Calculations on Sn7Ge3Si6 (space group Pm, no. 6) with r²SCAN yield a volume per atom of 26.7 Å³ per atom. Calculations on W2MoGe3Si3 (space group I4mm, no. 107) with GGA-PBEsol yield a volume per atom of 14.1 Å³ per atom. With GGA-PBE, we obtain for BaLaSn2O6 (space group R32, no. 155) (at 12 GPa) a volume per atom of 14.0 Å³ per atom. With vdW-DF-C09, we obtain for MoSeTe (space group Pm, no. 6) (-0.8% biaxial strain in the (001) plane) a volume per atom of 22.7 Å³ per atom. With WC, we obtain for Cd2Zn3S4Se (space group R3m, no. 160) (at 1.5 GPa) a volume per atom of 21.4 Å³ per atom. With MACE-MPA-0 (machine-learned potential), we obtain for Hg4SeTe3 (space group R3m, no. 160) (-1.5% biaxial strain in the (0001) plane) a volume per atom of 34.9 Å³ per atom. Calculations on CuSrLaTeO6 (space group F-43m, no. 216) with SevenNet-0 (machine-learned potential) yield a volume per atom of 13.2 Å³ per atom. Calculations on LiNbSe3 (space group R-3c) with GGA-PBEsol yield a volume per atom of 22.0 Å³ per atom. With SevenNet-l3i5 (machine-learned potential), we obtain for MnPt2CoB2 (space group Cm, no. 8) (+2.4% biaxial strain in the (001) plane) a volume per atom of 11.3 Å³ per atom. Calculations on CsTiBr3 (space group P63/mmc) (+3% uniaxial strain along [1-100]) with MACE-MPA-0 (machine-learned potential) yield a volume per atom of 34.7 Å³ per atom. As measured, unstrained CsTiBr3 (P63/mmc) has a volume of 32.27 Å³/atom (diffraction). Calculations on Zn4Se3Te (space group Pmm2, no. 25) with DFT-LDA yield a volume per atom of 23.1 Å³ per atom. Calculations on InGaPAs (space group R3m) with SevenNet-0 (machine-learned potential) yield a volume per atom of 25.0 Å³ per atom. With r²SCAN, we obtain for Sn3Si (space group P-4m2) a volume per atom of 31.1 Å³ per atom. With PBE+U, we obtain for EuCo6Si6 (space group Immm, no. 71) a volume per atom of 12.6 Å³ per atom. Calculations on Ta2TiCo9 (space group P-3m1, no. 164) (+2.4% uniaxial strain along [0001]) with GGA-PBE yield a volume per atom of 12.0 Å³ per atom. Calculations on titanium tetrachloride (space group P2/c, no. 13) with vdW-DF-cx yield a volume per atom of 24.7 Å³ per atom. As measured, TiCl4 (P21/c) has a volume of 29.62 Å³/atom (150 K, diffraction). Calculations on In6AlAs7 (space group I-4m2, no. 119) with GGA-PBEsol yield a volume per atom of 27.4 Å³ per atom. With GGA-PBE, we obtain for Cu2S (space group F-43m) a volume per atom of 14.9 Å³ per atom. As measured, Cu2S (P43212) has a volume of 15.02 Å³/atom (diffraction). With PBE+U, we obtain for EuAg2Sn3Sb (space group Pnma, no. 62) a volume per atom of 26.3 Å³ per atom. With SevenNet-l3i5 (machine-learned potential), we obtain for AuAlO2 (space group R-3m, no. 166) (at 6 GPa) a volume per atom of 10.8 Å³ per atom. With PET-OMat-S (machine-learned potential), we obtain for B3 titanium nitride a volume per atom of 12.2 Å³ per atom. As measured, TiN (Fm-3m) has a volume of 9.51 Å³/atom (diffraction). With GGA-PBEsol, we obtain for Pb4GeSn3 (space group P2, no. 3) a volume per atom of 36.0 Å³ per atom. Calculations on AgCuAl2 (space group R3m, no. 160) with GGA-PBE yield a volume per atom of 15.6 Å³ per atom. With GGA-PBEsol, we obtain for B2 LaMg a volume per atom of 29.8 Å³ per atom. When it is measured, the volume is 31.29 Å³/atom (diffraction).